First-principles data

PBEsol+D3 gives Mg$_2$In$_2$O$_5$ (P6$_3$/mmc) (remark: doubtful: it includes the strain energy of another functional's geometry) a formation energy of -2.21 eV/atom.
DFT-PBEsol gives MoAlOF$_2$ (P4/mmm) (on the lattice of MoInOF2) a density of states within about 0.2 eV of the Fermi level of 0.603 states/eV per atom and a spin polarisation near the Fermi level of -15.62 %.
LAK gives CsCl-type YSb (remark: doubtful) a mean Fermi velocity of 3.538 10⁵ m/s.
LDA+SOC predicts that MnSe$_2$ (P-3m1) (spins up-up-down) has a largest spin moment on one atom of 2.579 μB, a largest orbital moment on one atom, in size of 0.036 μB and an energy relative to the parallel start of 12.72 meV per Mn atom. Experiment gives MnSe2 (cubic, Pa-3) an ordered moment of 5 μB (for Mn, 4.2 K).
PET-OMat-S (machine-learned potential) gives MnPtPdNi5 (P4/mmm) a volume of 12.3 Å³/atom.
DFT-r2SCAN predicts that fluorite-type AuIn$_2$ has a lattice constant a of 6.575 Å, a density of 9.967 g/cm³, a mean distance to the nearest neighbour of 2.847 Å, a shortest distance from In to its first shell of neighbours of 2.847 Å and a longest distance from In to its first shell of neighbours of 2.847 Å. Measurements on it find a = 6.51 Å (CaF2 type) and a density of 10.3 g/cm³.
GLLB-SC predicts that CH$_6$BF$_4$N$_3$ (R3m) (at 4 GPa) has a hole mass (harmonic mean over directions) of 4.235 m_e.
DFT-PBEsol predicts that CoTi$_2$S$_4$ (C2/m) (at 2 GPa) has a lattice constant a of 12.22 Å, a lattice constant b of 3.296 Å, a lattice constant c of 5.673 Å, a density of 4.607 g/cm³ and a mean distance to the nearest neighbour of 2.295 Å. Experiment gives CoTi2S4 (C2/m) b = 3.404 Å (neutron powder diffraction, on the paper's own axes).
DFT-PBEsol predicts that YScO3 (Pmn21) has a formation energy of -3.51 eV/atom.
rVV10 gives C6H4S4 (P21/c) (at 4.5 GPa) a calculated band gap of 0.87 eV.
PET-MAD-S 1.6 (machine-learned potential) predicts that RbCuGeF$_6$ (P312) has a lowest optical phonon at the zone centre (negative if imaginary) of 24.13 cm⁻¹.
DFT-HSE06 predicts that CaMnWO$_6$ (P312) has a largest spin moment on one atom of 2.946 μB.
DFT-HSE06 gives Mg$_2$SiGeP$_2$As$_2$ (P1) (P1 order with 58% unlike pairs) an energy relative to the C2 order with 67% unlike pairs of -0.375 meV/atom.
DFT-r2SCAN predicts that CrAlF$_6$ (R-3) has a magnetic moment of 0.38 μB/atom.
PET-MAD-S 1.6 (machine-learned potential) gives La$_9$Co$_2$NiBi$_3$ (P-3m1) (-1.2% uniaxial strain along [1-100]) an energy relative to the unstrained cell of 0.669 meV/atom and a uniaxial stress, positive in tension of -0.585 GPa.
DFT-r2SCAN predicts that Zr$_2$TiWN$_4$ (C2/m) has a volume of 10.9 Å³/atom.